| Crystal | Symmetry | System | Functional | Remark | Result | measured |
|---|---|---|---|---|---|---|
| Pd4Ni3 | R-3m, no. 166 | - | PBEsol | - | net spin moment 0.50 μB/atom | - |
| Ag2CoNiF7 | C2/m, no. 12 | - | PBE+U | - | net spin moment 0.36 μB/atom | - |
| In2AlP2As | P3m1 | on the lattice of Ga2AlP2As | GW (G0W0 from PBE) | - | computed band gap 1.26 eV | - |
| SnPtS4 | P2/m, no. 10 | - | r²SCAN+rVV10 | - | computed smallest valence-to-conduction band gap at the same k-point 1.596 eV | - |
| AgAlPt2F12 | P-1, no. 2 | - | PBEsol | - | computed band gap 1.41 eV | - |
| TaReSe4 | P-6m2 | - | r2SCAN | doubtful: it includes the strain energy of another functional's geometry | enthalpy of formation -0.54 eV atom⁻¹ | - |
| Zr3Ge3N8 | C2, no. 5 | +0.5% (100) biaxial strain | B3LYP | - | computed band gap 3.14 eV | - |
| Hf2ZrNbO8 | Pmm2, no. 25 | -1% (001) biaxial strain | PET-OMat-S (machine-learned potential) | - | volume 11.1 Å^3/atom | - |
| TaTi2PdSi4 | Pmmm | - | PBE | - | density of states N(E) averaged over approximately EF ± 0.2 eV 0.690 states/eV per atom | - |
| GaTe | - | 2D slab | PBE0@PBE | - | computed smallest valence-to-conduction band gap at the same k-point 3.394 eV | - |
| α-quartz-type CO2 | - | P = 2.5 GPa | PBEsol | - | softest optical mode frequency at q = 0 (negative if unstable) 202.3 cm^-1; ε∞ (isotropic average) 3.489 | - |
| IrMoSe4 | - | 2D slab | PBEsol | - | net spin moment 0.17 μB/atom | - |
| ZrTi3S8 | - | 2D slab | PBE | doubtful: the gap is so narrow that the bands may be inverted | electron effective mass 0.47 m₀ | - |
| SnCSi6 | R3m, no. 160 | - | GFN1-xTB (tight binding) | - | density of states N(E) averaged over approximately EF ± 0.2 eV 0.275 states/eV per atom | - |
| ZnAl2O4 spinel | - | - | PBEsol | - | volume 9.5 Å^3/atom | volume = 9.44 Å³/atom (diffraction) |
| Ga3AlP4 | P-4m2, no. 115 | - | WC | - | volume 20.6 Å^3/atom | - |
| MgAg | Cmcm, no. 63 | - | PBEsol | - | enthalpy of formation -0.18 eV atom⁻¹ | MgAg (B2, Pm-3m): formation enthalpy = -37.6 kJ/mol, or -0.195 eV/atom |
| Ba2PbSnO6 | P4/mmm, no. 123 | - | MACE-MPA-0 (machine-learned potential) | - | softest optical mode frequency at q = 0 (negative if unstable) -69.56 cm^-1 | - |
| Nb3MoO8 | Cmmm, no. 65 | - | HSEsol | - | maximum local spin moment 2.221 Bohr magnetons | - |
| NiCrO4 | Cmcm, no. 63 | uniaxial strain ε = -0.5% along [100] | PBE | - | net spin moment 0.33 μB/atom | - |
| SiGe3C4 | P-43m, no. 215 | uniaxial strain ε = -1% along [001] | PBE0@PBE | - | computed smallest valence-to-conduction band gap at the same k-point 2.999 eV | - |
| KBiHf2O6 | Amm2, no. 38 | - | MACE-MPA-0 (machine-learned potential) | - | bulk modulus 135 GPa | - |
| SnSi7C8 | P3m1, no. 156 | - | PBEsol | - | lattice parameter along the a axis 3.139 angstrom; cell parameter along the c axis 20.63 angstrom; density ρ 3.881 g/cm^3; average nearest-neighbour interatomic distance 1.896 angstrom | - |
| delta-GaSe | - | - | PBE+D3(BJ) | - | computed band gap 0.81 eV | GaSe (P63mc): band gap = 2.3 eV (film, 3 layers, 77 K, scanning tunnelling spectroscopy) |